Computed values

formula, symmetry, case, experiment, method, result
ZrSSe, P3m1, -, -, PBE+D3(BJ), shear modulus (VRH average) 27.43 GPa; Young's modulus (Voigt–Reuss–Hill average) 66.59 GPa; C11 124.7 GPa; C12 25.27 GPa; C13 9.85 GPa
rock-salt TiN, -, under uniaxial strain of +2% in the [001] direction, unstrained TiN (Fm-3m): volume 9.51 Å³/atom (diffraction), GFN1-xTB (tight binding), cell volume per atom 9.3 Å^3/atom